Computed values

## NaAl11O17 (space group P63/mmc)
revPBE results
a-axis length: 5.683 Å
unit-cell parameter c: 22.931 Å
lab value: a = 5.596, c = 22.526 Å (diffraction)

## Ca2AlNbO6 (space group #14)
r2SCAN0 results
a-axis length: 5.333 Å
b: 5.392 Å
unit-cell parameter c: 9.248 Å
∠(a, c): 125.09 degrees
lab value: a = 5.378, b = 5.416 Å (diffraction, on the paper's own axes)

## Nb5Ge3 (space group I4/mcm)
vdW-DF3-opt2 results
a-axis length: 10.165 Å
unit-cell parameter c: 5.128 Å
lab value: a = 10.165, c = 5.135 Å (tetragonal, X-ray diffraction)

## Cs2ZnSn3Se8 (space group #19)
vdW-DF-cx results
a-axis length: 7.792 Å
b: 12.431 Å
unit-cell parameter c: 18.343 Å
lab value: a = 7.815, b = 12.653, c = 18.375 Å (293 K, diffraction, on the paper's own axes)

## wolframite indium orthoniobate
BEEF-vdW results
a-axis length: 4.907 Å
b: 5.895 Å
unit-cell parameter c: 5.213 Å
∠(a, c): 91.01 degrees
lab value: a = 4.836, b = 5.771, c = 5.144 Å (powder X-ray diffraction, on the paper's own axes)

## auric chloride (AuCl3) (space group #14)
PBE0 results
a-axis length: 7.289 Å
b: 11.764 Å
unit-cell parameter c: 6.953 Å
∠(a, c): 115.35 degrees
lab value: a = 6.57, b = 11.04, c = 6.44 Å (X-ray cell quoted from Acta Cryst. 11, on the paper's own axes)

## delafossite copper(I) gallium oxide (space group #166)
revPBE results
a-axis length: 3.041 Å
unit-cell parameter c: 17.425 Å
lab value: a = 2.97, c = 17.17 Å (3-layer polytype, powder)

## titanium trisulphide (TiS3) (space group #11)
vdW-DF2 results
a-axis length: 5.213 Å
b: 3.507 Å
unit-cell parameter c: 9.150 Å
∠(a, c): 96.60 degrees
lab value: a = 4.948, b = 3.379, c = 8.748 Å (single crystal, single-crystal X-ray diffraction, on the paper's own axes)

## β-plumbic oxide (space group #136)
DFT-LDA results
a-axis length: 4.936 Å
unit-cell parameter c: 3.390 Å
lab value: a = 4.946, c = 3.379 Å (rutile)

## austenitic Ni2MnGa
rVV10 results
a-axis length: 5.825 Å
lab value: a = 5.827 Å (L2_1, 293 K, read from a figure, depends on cooling time, X-ray diffraction)

## InSb2Se4Br (space group #12)
r2SCAN0 results
a-axis length: 21.326 Å
b: 3.988 Å
unit-cell parameter c: 12.354 Å
∠(a, c): 119.43 degrees
lab value: a = 20.772, b = 4.002, c = 11.939 Å (293 K, X-ray diffraction, on the paper's own axes)

## monoclinic zinc diarsenide
r2SCAN+D4 results
a-axis length: 9.239 Å
b: 7.653 Å
unit-cell parameter c: 7.980 Å
∠(a, c): 102.48 degrees
lab value: a = 9.287, b = 7.691, c = 8.01 Å (X-ray diffraction, on the paper's own axes)

## B2 TmAu
HSE results
a-axis length: 3.537 Å
lab value: a = 3.516 Å (diffraction)

## cubic rubidium calcium trifluoride
MS2 results
a-axis length: 4.458 Å
lab value: a = 4.452 Å (cubic perovskite, X-ray powder diffraction)

## molybdenum(III) sulfide (Mo2S3) (space group #11)
OFR2 results
a-axis length: 6.095 Å
b: 3.185 Å
unit-cell parameter c: 8.612 Å
∠(a, c): 102.59 degrees

## D022 tantalum trialuminide
BLYP results
a-axis length: 3.891 Å
unit-cell parameter c: 8.667 Å
lab value: a = 3.84, c = 8.56 Å (DO22)